compound, symmetry, case, theory, remark, result, experiment
Al1 In2 N5 Sc2, #44, -, PBE, without LO-TO splitting, top optical phonon 637 cm-1, -
Al3 As1 N2(100) surface, #44, 6.6 Å thin film, PBE, -, surface energy 0.9 J/m2, -
Hf1 S2 Te2 Zr1, #6, "neutral missing Hf atom (VHf) (site 2 of 2), 24 atoms/cell", PBE+D3(BJ), -, mean outward shift of the defect site's first shell of neighbours -0.061 Å; largest shift of a host atom 0.399 Å, -
sulphotsumoite (Bi₃Te₂S), -, "I atom occupying a S lattice site (IS), 1 in every 6 substituted", PBE+D3(BJ), -, lattice constant a 4.370 Å; lattice constant c 23.25 Å; mean distance from the doped site to its 3 nearest neighbours 3.213 Å; change in volume per atom 3.033 %, -
Ge1 Si2 Sn1, #25, "neutral Ge antisite on the Sn site (GeSn) (site 2 of 2), 24-atom cell, μ_i = μ_i(pure element)", LAK, doubtful: it includes the strain energy of another functional's geometry, defect formation energy -0.5 eV, -
Al4As2PSb, Pm, -, GW (G0W0 from PBE), -, calculated band gap 1.4 eV, -
face-centered cubic Pt, -, -, PBE, -, volume 16 Å³/atom, volume 15.08 Å³/atom (diffraction)
S3 Te1 W2, #26, "ultrathin sheet, 1 ML", vdW-DF-C09, doubtful, ionization energy 5.0 eV, -
ZrSiC2, R3m, -, PBEsol, -, mean electron mass 0.48 m_e, -
wurtzite GeC, P63mc, "neutral H interstitial, 48-atom cell", HSE06@PBE, -, calculated widest gap near the Fermi level 1.730 eV; calculated gap between filled and empty levels 0.766 eV; net spin moment of the cell 1 μB; largest spin moment on one atom 0.162 μB, -
Cd1 S1 Se4 Zn4(100) surface, #44, 6.1 Å thin film, HSE06@PBE, -, ionization energy 6.5 eV, -
Mg1 Pb1 S1 Se1(11-20) surface, #160, 8.0 Å thin film, HSE06@PBE, -, electron affinity 3.1 eV, -
InGa5As6, P31m, -, HSE06@PBE, -, calculated band gap 1.0 eV, -
S3 Se1 W2, #31, "ultrathin sheet, 1 ML", HSE06, doubtful, electron affinity 3.7 eV, -
La1 Li1 P2 Sn1, #47, -, AM05, -, density of states within about 0.4 eV of the Fermi level 0.322 states/eV per atom, -
As1 Ga1 In1 P1(11-20) surface, #156, 8.3 Å thin film, PBE, -, calculated smallest direct gap 1.367 eV, -